Calculated properties

Crystal; Space group; Case; measured; Functional; Calculated band gap [eV]
rhombohedral CsGeCl3; -; -; -; hybrid DFT (HSE06); 3.1
hexagonal Cs3As; No. 185; on the r2SCAN+rVV10 structure; -; hybrid DFT (HSE06); 0.7
monoclinic CsBa2SnS4Cl; No. 14; -; CsBa2SnS4Cl (α, monoclinic): band gap 2.6 eV; vdW-DF-cx; 2.6
rhombohedral BiI3; -; -; band gap 1.7 eV (direct); HSE06+D3; 3.0
magnesite (MgCO3); R-3c; -; -; DFT (r2SCAN); 5.8
orthorhombic Ir2S3; No. 60; -; -; hybrid DFT (HSE06); 1.8
β-Ga2Se3; -; -; band gap 2.04 eV (β, 77 K, indirect, electroabsorption); optB88-vdW; 0.9
zinc-blende CdS; No. 216; -; band gap 2.4 eV (sphalerite); HSE06+D3; 2.2
monoclinic Tl2SnS3; No. 12; -; band gap 1.44 eV (monoclinic); PBE0; 2.4
cubic BaSrTi2O6; No. 225; on the r2SCAN structure; BaSrTi2O6 (alloy, Pm-3m): band gap 3.46 eV (film, optical absorption edge); B3LYP; 3.6
K2Mo3O10; C2/c; -; -; HSE06+D3; 5.0
trigonal Zn3In2S6; No. 156; on the r2SCAN+rVV10 structure; band gap 2.8 eV (optical absorption); TASK; 0.7
Ti4O7; P-1; on the r2SCAN+U structure; Ti4O7 (phase not stated): optical gap 0.25 eV (low-temperature phase, absorption onset near 5 um, optical absorption onset); hybrid DFT (HSE06); 1.2
cubic double perovskite Ba2ZnWO6; -; on the r2SCAN structure; -; mBJ; 4.1
tausonite (SrTiO3); -; -; band gap 3.2 eV (powder, photoelectrochemical photocurrent spectrum); r²SCANh; 3.1
ZnIn2Te4; I-4; -; band gap 1.4 eV (roughly, a direct gap, at an unstated temperature, by optical absorption); LAK; 1.3
tetragonal BaTiO3; P4mm; on the r2SCAN structure; band gap 3.2 eV (undoped); hybrid DFT (HSE06); 3.3
monoclinic SrHI3O9; No. 14; on the r2SCAN structure; -; B3LYP; 5.0
orthorhombic Bi2Ga4O9; No. 55; -; band gap 2.75 eV (powder); r²SCAN, corrected for spin-orbit coupling; 3.3
FeSi-type MnSi; -; -; band gap 0 eV (a metal, no gap); r²SCAN+D3; 0.0
strontiofluorite (SrF2); -; -; -; DFT (r2SCAN); 7.6
monoclinic Mg7Si4O14(OH)2; No. 5; -; -; B3LYP; 6.7
monoclinic K3Nb2AsSe11; No. 9; on the r2SCAN+rVV10 structure; -; HISS; 2.2
orthorhombic Cs2ZnGe3Se8; No. 19; on the r2SCAN+rVV10 structure; band gap 2.31 eV (orthorhombic); r²SCAN0; 3.2